DFT results

## monoclinic In$_{5}$GaAsP$_{2}$Sb$_{3}$ (space group Pm, No. 6), +3.6% shear strain between [010] and [001]
PBE results
strain energy E$_{s}$: 2.513 meV atom⁻¹
stress in shear: 0.733 GPa

## TaW3 (space group Ama2)
PBE results
distance from tungsten to the furthest atom in its first coordination sphere: 3.179 Å

## m-Li$_{2}$ZrO$_{3}$, +0.5% biaxial strain in the (001) plane
PBE results
volume per atom: 10.5 Å³ per atom

## ZrTiO4 (space group P-4m2)
RPBE results
calculated electronic band gap: 2.45 eV
experimental value: ZrTiO4 (alloy, Pbcn): band gap = 3.65 eV (diffuse reflectance at room temperature)

## hexagonal LaYBr$_{3}$Cl$_{3}$ (space group P-6, No. 174)
r2SCAN results
average electron effective mass: 2.54 m₀

## cubic Laves phase ScAl$_{2}$
PET-OMAD-S (machine-learned potential) results
lowest optical-branch frequency at the BZ center (negative for an imaginary mode): 123.4 cm⁻¹

## orthorhombic ZrSi$_{2}$O$_{6}$ (space group C222, No. 21)
HSE06@PBE results
calculated electronic band gap: 6.78 eV

## monoclinic ordered W$_{0.75}$Mo$_{0.25}$O$_{3}$ (space group Cm, No. 8)
HSE06@PBE results
calculated minimum vertical band gap: 2.796 eV

## orthorhombic hafnium molybdenum nitride (HfMoN$_{2}$) (space group Pnnm, No. 58), -0.5% uniaxial strain along [010]
PBE results
DOS near E$_{F}$ (about ±0.2 eV): 0.435 states/eV per atom

## Cs$_{2}$AgSbBr$_{6}$ double perovskite (space group Fm-3m, No. 225)
r2SCAN results
ΔH$_{f}$: -1.36 eV/atom

## MgB2I8 (space group P-3m1)
PBEsol+D3 results
m$_{h}$* (harmonic average over directions): 0.853 m₀

## trigonal VWSSe$_{3}$ (space group P3m1, No. 156), on the lattice of NbWSSe3
rev-vdW-DF2 results
mean nearest-neighbour (NN) spacing: 2.491 Å
⟨d$_{NN}$⟩ (V site, 6-fold coordination): 2.453 Å

## cubic scandium selenide (ScSe) (space group F-43m, No. 216)
PBE+D3(BJ) results
DOS near E$_{F}$ (about ±0.2 eV): 0.664 states/eV per atom
⟨v$_{F}$⟩: 4.138 10⁵ m/s
energy difference ΔE with respect to the P-3m1 phase: 282.4 meV atom⁻¹

## Ba3P2As4I4 (space group P3m1)
SCAN results
calculated electronic band gap: 0.00 eV

## monoclinic Fe-Pt-Ni compound Fe$_{3}$Pt$_{2}$Ni$_{5}$ (space group C2/m, No. 12), +1.5% biaxial strain in the (001) plane
PBE results
distance from iron to the furthest atom in its first coordination sphere: 2.673 Å
lattice strain Δd/d$_{0}$ of the (001) planes: -1.754 %

## Ta3VO10 (space group Pm)
PBE results
crystallographic density D$_{x}$: 6.549 g/cm^3
mean nearest-neighbour (NN) spacing: 1.887 Å
a: 6.752 Å
lattice constant b: 3.800 Å
c-axis length: 7.689 Å
cell angle beta (conventional cell): 104.4 deg